When L10 PtNi is calculated with LDA, the density of states within about 0.4 eV of the Fermi level is 1.712 states/eV per atom, the spin polarisation near the Fermi level is -22.17 % and the largest spin moment on one atom is 0.516 μB. In the lab, Ni0.5Pt0.5 (alloy, Fm-3m) shows an ordered moment of 0.28 μB (for Ni, magnetic diffuse neutron scattering). We ran rev-vdW-DF2 on the (10-10) surface of Mg3Y3AuCu2 (P-62m) (12.8 Å film) (remark: doubtful: it includes the strain energy of another functional's geometry) and found that its surface energy is 1.28 J/m2. When V$_{\mathrm{S}}^{0}$ (site 3 of 3) in orthorhombic HgBa$_{2}$S$_{3}$ (Pnma, #62) (relative to the pure elements, supercell of 48 atoms) is calculated with PBEsol, the defect formation energy is 1.73 eV. We ran SOGGA on a 2D sheet of GaInSSe and found that its ionization energy is 5.87 eV. We ran r2SCAN on H$_{\mathrm{i}}^{0}$ in hexagonal WB$_{4}$ (P6$_{3}$/mmc, #194) (W-rich environment, 40 atoms per supercell) and found that its defect formation energy is 0.80 eV. When Cd substituting for Au in LiAuC2 (P-6m2) (1 in 12) is calculated with r2SCAN, the theoretical widest gap near the Fermi level is 1.340 eV and the theoretical gap between filled and empty levels is 0.000 eV. When Ga$_{\mathrm{P}}^{0}$ (site 2 of 3) in monoclinic GaIn$_{5}$P$_{3}$As$_{3}$ (Pm, #6) (periodic cell with 24 atoms) is calculated with r2SCAN, the mean outward shift of the defect site's first shell of neighbours is 0.054 Å and the largest shift of a host atom is 0.076 Å. We ran LDA on a (001) film of PbCl2 (about 9 Å thick) and found that its electron affinity is 3.47 eV. We ran r2SCAN on In substituting for Zn in chalcopyrite ZnSiAs2 (I-42d) (1 in 8) and found that its theoretical widest gap near the Fermi level is 1.390 eV and its theoretical gap between filled and empty levels is 0.000 eV. Experiment gives undoped ZnSiAs2 (I-42d) a band gap of 1.7 eV. We ran r2SCAN on a 2D sheet of orthorhombic CrOCl (Pmmn, #59) (1 monolayer) and found that its ionization energy is 6.47 eV. We ran PBEsol on Al$_{\mathrm{Zn}}$ in tetragonal ZnRuTi$_{2}$ (P4/mmm, #123) (1 out of 8) and found that its density of states within about 0.4 eV of the Fermi level is 0.574 states/eV per atom. When Pb2Sn2SeTe2S (Pm) is calculated with HSE06, the theoretical band gap is 0.32 eV. When monoclinic In$_{2}$Rb$_{2}$As$_{2}$O (C2/m, #12) is calculated with r2SCAN, the mean distance from In to its nearest neighbour is 2.092 Å. We ran v2-sregTM on Sb$_{\mathrm{Ga}}^{0}$ (site 4 of 5) in monoclinic AlGa$_{5}$InSb$_{7}$ (Cm, #8) (periodic cell with 28 atoms) and found that its theoretical gap between filled and empty levels is 0.000 eV. We ran r2SCAN+D3(BJ) on As$_{\mathrm{Te}}$ (site 1 of 2) in monoclinic PtSnS$_{3}$Te (Cm, #8) (1 out of 4) and found that its substitution energy is 0.57 eV. We ran SCAN on the (010) surface of monoclinic Mg$_{6}$SSe$_{5}$ (C2/m, #12) (t$_{film}$ = 11.5 Å) and found that its electron affinity is 3.47 eV.